Al5GaSb6 (space group Cm), (010) surface, 13.2 Å film by r²SCAN → mean distance to the nearest neighbour 2.662 Å, distance between the film's outermost nuclei 11.49 Å, shortest distance between two atoms 2.644 Å
WMo3S7Se (space group P3m1) by PBE+D3(BJ) → lattice constant a 3.164 Å, lattice constant c 24.32 Å
SnSb2Te4, indium replacing tin in a sheet, 1-in-4 replacement by RPBE → work function 4.5 eV
Nb2CSn MAX phase, neutral niobium vacancy, supercell size: 32 atoms by PBEsol → mean outward shift of the defect site's first shell of neighbours -0.027 Å, largest shift of a host atom 0.111 Å
In2CS (space group R3m), germanium replacing indium (4-fold site), 1-in-14 replacement by PBEsol (remark: doubtful) → net spin moment of the cell 0.913 μB
GeSi5C5Sn (space group P3m1), neutral silicon vacancy (site 3 of 5), 36-atom cell, chemical potentials of the pure elements by PBEsol → formation energy 5.0 eV
HfZr3O8 (space group P-4m2), neutral oxygen vacancy (site 2 of 4), supercell size: 48 atoms by PBE → theoretical widest gap near the Fermi level 2.753 eV, theoretical gap between filled and empty levels 1.108 eV
Mg4HfN4 (space group P-43m), oxygen replacing nitrogen, 1-in-16 replacement by MACE-MPA-0 (machine-learned potential) → substitution energy -2.7 eV
zinc-blende gallium(III) nitride (space group F-43m) by PBE → bulk modulus 170 GPa [measured: GaN (wurtzite, P63mc): bulk modulus 207 GPa (single crystal, X-ray diffraction)]
1T-tin(IV) sulfide, 2D slab, 1 ML by PBE+D3(BJ) → electron affinity 5.2 eV [measured: SnS2 (P-3m1): electron affinity 4.16 eV (single crystal, 300 K, slight surface contamination, possible band bending, XPS and IPES)]
AgAl3 (010) (space group C2/m), 4.4 Å thick by PW91 (remark: doubtful: it includes the strain energy of another functional's geometry) → surface energy 0.9 J/m2
baddeleyite-type hafnium dioxide (001), 13.2 Å thick by r²SCAN → electron affinity 3.1 eV [measured: HfO2 (phase not stated): electron affinity 2.5 eV]
WMoGe2Si2 (space group C2/m) by PBE → volume 15 Å³/atom
δ-hafnium mononitride (001), 11.3 Å thick by PBE → work function 2.2 eV [measured: HfN (Fm-3m): work function 3.7 eV]
Pb3CdTe4 (100) (space group C2/m), 21.9 Å thick by PBEsol → mean distance to the nearest neighbour 3.045 Å, distance between the film's outermost nuclei 20.97 Å, shortest distance between two atoms 2.942 Å
AlBN2 (space group Cm), neutral aluminum vacancy (5-fold site), -0.5% biaxial strain in the (001) plane of the ordered structure, 32-atom supercell, referenced to the pure elements by PBE → formation energy 5.4 eV
antifluorite rubidium sulphide (111) (space group Fm-3m), 18.1 Å thick by PBE → electron affinity 1.1 eV
HgZnSe2 (space group R3m) by r²SCAN → lattice constant a 4.175 Å, lattice constant c 20.70 Å, density 6.761 g/cm³, mean distance to the nearest neighbour 2.510 Å, shortest distance between two atoms 2.441 Å
SnSiGeO6 (space group P1) by SevenNet-0 (machine-learned potential) → volume 15 Å³/atom
In4As3N (space group P-43m) by PBE → volume 26 Å³/atom
Pd2GeSi (010) (space group P21/m), 3.5 Å thick by PBE (remark: doubtful: it includes the strain energy of another functional's geometry) → surface energy 1.1 J/m2
Cs2BrCl (space group R-3m), (11-20) surface, 5.0 Å film by HSE06@PBE → ionization potential 6.4 eV
zircon thorium orthogermanate by r²SCAN → mean electronic relative permittivity 3.724, long-wavelength refractive index (mean over directions) 1.930, birefringence (extraordinary less ordinary index) 0.077 [measured: refractive index 1.954 (at 589 nm, along c, polarizing microscope)]
InGa2P3 (space group P21), neutral indium vacancy, supercell size: 24 atoms by r²SCAN → mean outward shift of the defect site's first shell of neighbours -0.100 Å, largest shift of a host atom 0.220 Å